Simulation summary

Q: What does HISS give for a Pd substitutional on Ti in anatase (titanium(IV) oxide) (5.56% Pd doping)?
A: The calculated largest energy gap near the Fermi level is 4.180 eV and the calculated electronic gap between occupied and empty levels is 4.180 eV.
Experiment gives undoped TiO2 (anatase, I41/amd) a band gap of 3.2 eV.

Task: estimate the r2SCAN+D3(BJ)-ATM result for a neutral Sn antisite on the Cu site in SnCuPd2 (P4/mmm, no. 123) (calculated in a cell of 32 atoms).
Answer: DOS near EF (about ±0.4 eV) 0.423 states/eV per atom

Q: What does r2SCAN+D3(BJ)-ATM give for neutral interstitial B in Cu4Pd (C2/m, no. 12) (30-site supercell, μ_Pd at the Pd-rich limit)?
A: The E_f is 1.40 eV.

Task: estimate the r²SCAN result for the (010) surface of AlZn2Ba2 (C2/m, no. 12) (9.9 Å slab).
Answer: electron work function 2.49 eV

Task: estimate the r2SCAN+rVV10 result for a neutral Ta antisite on the vanadium site in Fe3VTa2 (R-3m, no. 166) (calculated in a cell of 24 atoms) (remark: doubtful).
Answer: DOS near EF (about ±0.4 eV) 0.816 states/eV per atom, spin polarization P close to the Fermi level 13.01 %, net magnetic moment of the simulation cell (spin only) 21.89 Bohr magnetons and maximum spin magnetic moment on a single atom 2.248 Bohr magnetons

Task: estimate the optB86b-vdW result for a neutral native Pt interstitial in PtAg3F7 (Cm, no. 8) (calculated in a cell of 33 atoms).
Answer: calculated largest energy gap near the Fermi level 0.999 eV and calculated electronic gap between occupied and empty levels 0.999 eV

Task: estimate the r²SCAN result for a two-dimensional crystal of Rh2BaF12 (P-1, no. 2) (2 monolayers).
Answer: magnetization M 0.27 μ_B/atom

Task: estimate the HSE06 result for Ta4NbW3Ir2 (Amm2).
Answer: heat of formation -0.32 eV atom⁻¹

Task: estimate the LDA result for GaAu5CaGe (Imm2, no. 44) (remark: doubtful: it includes the strain energy of another functional's geometry).
Answer: energy of mixing ΔE_mix (reference states: CaAu5Ga2 and CaAu5Ge2, both in space group Immm) -1.493 meV per atom

Task: estimate the PBEsol result for the (100) surface of InAlSe2 (P-1) (9.9 Å film).
Answer: E_vac − E_CBM 3.74 eV

Q: What does r2SCAN+D3(BJ)+SOC give for a Ga substitutional on Al in Al2Sc6CO (Fm-3m, no. 225) (1/8 substitution)?
A: The ΔE_sub is -0.46 eV.

Q: What does PBEsol give for Sn5AgSb4 (I4/mmm, no. 139)?
A: The DOS near EF (about ±0.2 eV) is 0.545 states/eV per atom.

Task: estimate the HSE06+D3 result for a two-dimensional crystal of SnHf2Se5Te (Cm, no. 8) (2 monolayers).
Answer: calculated E_gap 0.35 eV

Q: What does BEEF-vdW give for Ge4Si9C (Cm) (remark: doubtful: it includes the strain energy of another functional's geometry)?
A: The heat of formation is 0.13 eV atom⁻¹.

Task: estimate the r2SCAN+SOC result for a neutral La vacancy in LaNi4Si (Cmmm) (36-atom cell).
Answer: DOS near EF (about ±0.4 eV) 0.630 states/eV per atom

Task: estimate the r2SCAN+SOC result for the (10-10) surface of Ga2ZnRuSc4 (R-3m, no. 166) (6.7 Å slab).
Answer: electron work function 3.52 eV

Task: estimate the HSE06 result for the (111) surface of Ni6BSn2 (Fm-3m, no. 225) (13.0 Å slab).
Answer: electron work function 4.80 eV

Task: estimate the SCAN result for Cr4InAuS8 (F-43m, no. 216).
Answer: maximum spin magnetic moment on a single atom 3.002 Bohr magnetons

Q: What does AM05 give for the (11-20) surface of Sc4InSnC2 (P-6m2) (6.6 Å film)?
A: The electron work function is 2.37 eV.

Q: What does HISS give for the (11-20) surface of ordered Sc0.4In0.6N (R3m, no. 160) (3.5 Å slab)?
A: The calculated E_gap is 2.64 eV.

Task: estimate the PET-OMAD-S (machine-learned potential) result for antifluorite magnesium methanide.
Answer: atomic volume 13.3 Å³/atom

Task: estimate the TPSS result for GeSb2SeTe3 (Pm) (remark: doubtful: the gap is so narrow that the bands may be inverted).
Answer: conduction-band effective mass 0.15 m₀

Task: estimate the r²SCAN result for a Ga substitutional on Fe (15-fold site) in Fe5Si3 (P6_3/mcm, no. 193) (1/20 substitution).
Answer: cell length a 6.728 Å, c-axis length 4.646 Å, doped-site bond distance d_avg, averaged over the 15 nearest neighbours 2.804 Å and ΔV/V (per-atom volumes) 0.478 %

Task: estimate the r²SCAN result for Mn8Si (I4/mmm, no. 139).
Answer: B0 288 GPa